DFT results

Al2O3, (0001) film, about 9 Å thick, with Ga for the outermost Al by PBE0@PBE -> calculated minimum vertical band gap 6.513 eV
CuGaSSe (P3m1), (11-20) surface plane, d_slab = 3.9 Å by DFT-PBE -> calculated minimum vertical band gap 1.650 eV [measured: bulk CuGaSSe (I-42d): band gap 2.08 eV (experimental value quoted from Samanta)]